Computed values

Q: What does DFT-HSE06 give for LiBO2 [Pmc21]?
A: The theoretical band gap is 8.40 eV.
Experimentally, LiBO2 (P21/c) has an optical gap of 7.56 eV (vacuum-UV transmission cutoff).

Task: estimate the DFT-HSE06 result for BaCuSF [No. 129].
Answer: theoretical band gap 2.76 eV
Measurements on it find a band gap of 3.2 eV (298 K, bulk sample, undoped).

Task: estimate the DFT-r2SCAN result for MoFeCo₄Ga₂ [No. 166].
Answer: theoretical band gap 0.00 eV

Task: estimate the DFT-HSE06 result for LiRaSeF [No. 129].
Answer: theoretical band gap 4.21 eV

Task: estimate the DFT-r2SCAN result for NaHg [No. 227].
Answer: theoretical band gap 0.00 eV

Q: What does r2SCAN+rVV10 give for Ag₂BrCl [No. 123]?
A: The theoretical band gap is 1.11 eV.

Task: estimate the DFT-HSE06 result for ScBr2Cl [C2/m].
Answer: theoretical band gap 4.14 eV

Task: estimate the DFT-HSE06 result for Cs2RbHgF5 [Pmc21].
Answer: theoretical band gap 3.62 eV

Task: estimate the DFT-HSE06 result for Ra2MgTeO6 [Fm-3m].
Answer: theoretical band gap 3.57 eV

Q: What does r2SCAN+rVV10 give for Ta₃Te₂Cl₅ [No. 2]?
A: The theoretical band gap is 0.06 eV.

Q: What does DFT-HSE06 give for BaPbCu₂O₄ [No. 107]?
A: The theoretical band gap is 1.43 eV.

Q: What does DFT-HSE06 give for IrTe2I [Pca21]?
A: The theoretical band gap is 1.40 eV.

Task: estimate the DFT-HSE06 result for BaSc2F8 [Cmmm].
Answer: theoretical band gap 8.55 eV

Task: estimate the DFT-HSE06 result for MgInBr3 [Pm-3m].
Answer: theoretical band gap 3.94 eV

Q: What does DFT-r2SCAN give for Gd₂CuAuGe₂ [No. 31]?
A: The theoretical band gap is 0.00 eV.

Task: estimate the DFT-HSE06 result for Sn₂Sb₂Te₅ [No. 164].
Answer: theoretical band gap 0.44 eV

Task: estimate the DFT-HSE06 result for LiTlO [R-3m].
Answer: theoretical band gap 1.94 eV

Task: estimate the DFT-HSE06 result for ThTe2 [P-3m1].
Answer: theoretical band gap 1.91 eV

Q: What does DFT-r2SCAN give for Cu2MgSiS4 [Pmn21]?
A: The theoretical band gap is 2.22 eV.
In experiments on it, the band gap is 3.2 eV (orthorhombic).

Task: estimate the DFT-PBE result for KAuTe [P-6m2].
Answer: theoretical band gap 0.00 eV

Task: estimate the DFT-HSE06 result for LiV₂H₆ [No. 139].
Answer: theoretical band gap 0.00 eV

Task: estimate the r2SCAN+rVV10 result for KNbSe₃ [No. 36].
Answer: theoretical band gap 0.00 eV

Task: estimate the DFT-HSE06 result for RbBi3O4Cl2 [Amm2].
Answer: theoretical band gap 3.56 eV

Q: What does PBE0 give for double perovskite Cs₂NaYCl₆?
A: The theoretical band gap is 7.32 eV.